First-principles data

r2SCAN meta-GGA gives Ba$_2$NH [R$\bar{3}$m, #166] a formation enthalpy of -0.67 eV atom⁻¹.

r2SCAN meta-GGA predicts that NaAsF6 [Cm] has a formation enthalpy of -2.56 eV atom⁻¹.

r2SCAN, of the electrons alone, at long wavelengths predicts that CsGeBrCl$_2$ [P3$_1$, #144] has a birefringence of 0.042 and a real part of the refractive index of 2.040.

phonons alone in r2SCAN, at 300 K predicts that ThCr2Si2-type BaRu$_2$As$_2$ [I4/mmm, #139] has an electron λ$_{mfp}$ (300 K, r2SCAN) of 9.9 nm.

r2SCAN+rVV10 predicts that TlI [Fm$\bar{3}$m, #225] has a cell volume per atom of 42.0 Å3/atom. Experimentally, TlI (Pm-3m) has a volume of 36.99 Å³/atom (diffraction).

r2SCAN meta-GGA gives Ge$_2$SiSe$_4$ [Pc, #7] a magnetic moment of 0.00 μB/atom.

the Bethe-Salpeter equation (on r2SCAN's bands) predicts that GeBr$_2$ [P$\bar{3}$m1, #164] has a BSE binding energy of the lowest singlet exciton of 0.173 eV.

r2SCAN, averaged at 300 K predicts that pyrargyrite (Ag3SbS3) [R3c] has an average effective mass of holes of 0.53 mₑ.

r2SCAN meta-GGA gives BaThS$_3$ [Cmcm, #63] an effective mass of electrons of 0.67 mₑ.

perturbation theory (r2SCAN) gives Lu$_4$C$_3$ [I$\bar{4}$3d, #220] (temperature: 600, bands: hse06, carriers: electrons, doping: 19) an AMSET input high-frequency relative permittivity of 13.9.

r2SCAN meta-GGA predicts that ThSnS [I4/mmm, #139] has a magnetic moment of 0.00 μB/atom.

r2SCAN+rVV10 gives 1H-CaAlSi a minimum ħω_p over polarizations of 3.57 eV, an α$_{sol}$ (flat surface) of 55 %, a quasi-static Q$_{LSPR}$ (−ε$_1$/ε$_2$) at 633 nm of 0.00 and an optical reflectivity at a wavelength of 633 nm of 33 %.